DFT results

Crystal	Space group	System	Functional	Mean atomic volume [Å³ per atom]	measured
HfPSe	P4/nmm	-	DFT (r2SCAN)	20	-
tetradymite-type Bi2TeSe2	-	-	r2SCAN+rVV10	31	volume = 29.43 Å³/atom (diffraction)
VK2RbO4	P2_13	-	DFT (r2SCAN)	18	-
Al2Hg3Mg2Li2S9	Cm	-	r2SCAN+rVV10	22	-
Nb4C3Sb2	P-3m1	-	r2SCAN+rVV10	16	-
ThCeO4	R-3m	-	DFT (r2SCAN)	14	-
Al3Ac	Cmcm	-	DFT (r2SCAN)	24	-
In26MoLiP26	F-43m	-	r2SCAN+rVV10	26	-
Hg2MgCs2S4	Ibam	-	r2SCAN+rVV10	28	-
PbOs4Sb12	Im-3	-	DFT (r2SCAN)	24	-
HfSi	I4/mmm	-	DFT (r2SCAN)	20	HfSi (Pnma): volume = 16.97 Å³/atom (diffraction)
Ti3Cu2La2O10	Cmce	-	hybrid DFT (HSE06)	12	-
W9Ta2As	P4/nmm	-	DFT-PBEsol	16	-
ordered TlIn0.5Ga0.5Te2	I-42m	-	r2SCAN+rVV10	32	-
ThRaO3	Pm-3m	-	r2SCAN+rVV10	19	-
Ba2Y2Ni4Ir3H2	C2/m	-	DFT (r2SCAN)	21	-
InSc3O6	Ibca	-	hybrid DFT (HSE06)	12	-
Mo30CsSb12P24	Pmm2	-	r2SCAN+rVV10	19	-
NiAg3F6	P2_1/c	-	r2SCAN+U	13	-
Mn4CrSi2	P4/nmm	-	DFT (r2SCAN)	13	-
CuGeAsS	Pca21	-	DFT (r2SCAN)	20	-
Ta8CsSi2Te8	P4/m	no spin	r2SCAN+rVV10	27	-
WTe2	R3m	-	r2SCAN+rVV10	26	-
Cu3SrLi4F12	Im-3	-	DFT (r2SCAN)	10	-
Zn3BeTe4	Pmn21	-	r2SCAN+rVV10	27	-
Ti5Cu2O11	P-1	-	r2SCAN+U	13	-
Al17Au18AgS36	P-3m1	-	B3LYP	21	-
InFe15YSi15O48	P1	-	r2SCAN+U	11	-
K5Mn2O12	P-1	-	DFT (r2SCAN)	16	-
Sr3Pt2Sb2HI	R3m	-	r2SCAN+rVV10	27	-
B2ONH	C2/m	-	r2SCAN+rVV10	10	-
PbSnSeS	Cm	-	vdW-DF3-opt2	27	-